Computed values

Compound & Space group & Case & Theory & Remark & Highest-frequency Γ mode without LO–TO splitting [cm^-1] & experimental value \\
\hline
In4GeSb2Te & I-42m & - & r2SCAN & without LO-TO splitting & 228 & - \\
TiHf2Te6 & C2/m & - & r²SCAN+rVV10 & without LO-TO splitting & 237 & - \\
BiScS2 & C2/c & - & PBEsol & without LO-TO splitting & 359 & - \\
SnHgAgCuS4 & I-4 & +2.25% biaxial strain in the (001) plane, other dimensions held & PBEsol & without LO-TO splitting & 307 & - \\
TlGeGaF6 & P3 & on the lattice of TlSnGaF6 & r2SCAN & doubtful; without LO-TO splitting & 586 & - \\
CdNi2Ca & R-3m & on the lattice of BaNi2Cd & PBEsol & without LO-TO splitting & 231 & - \\
Ag2CdSiS2Se2 & Fmm2 & - & PBEsol & without LO-TO splitting & 460 & - \\
Co3N & P6322 & -1.5% biaxial strain in the (11-20) plane & PET-OMat-S (machine-learned potential) & without LO-TO splitting & 570 & - \\
MnLaAsO6 & P312 & on the lattice of LaMnSbO6 & PET-OMat-S (machine-learned potential) & without LO-TO splitting & 624 & - \\
Pt4MoTa & Pmmm & - & PBEsol & without LO-TO splitting & 199 & - \\
Rh2MgB2 & I4/mmm & - & MACE-MPA-0 (machine-learned potential) & without LO-TO splitting & 549 & - \\
Cu3SbS4 & P-43m & on the lattice of Cu3AsS4 & PET-OMAD-S (machine-learned potential) & without LO-TO splitting & 334 & Cu3SbS4 (I-42m): highest zone-centre phonon = 340 cm⁻¹ (nanostructure, micro-Raman) \\
NbAs & I41md & +1.8% shear strain between [100] and [001] & PBEsol & without LO-TO splitting & 274 & unstrained NbAs (non-centrosymmetric body-centred tetragonal (NbAs type), I41md): highest zone-centre phonon = 268.2 cm⁻¹ (single crystal, 300 K, polarized micro-Raman) \\
Au5MgSr & I-4m2 & - & PBEsol & without LO-TO splitting & 284 & - \\
Co2BaGe2 & I4/mmm & - & MACE-MPA-0 (machine-learned potential) & without LO-TO splitting & 269 & - \\
PdCa2Se & R-3m & - & r2SCAN & without LO-TO splitting & 247 & - \\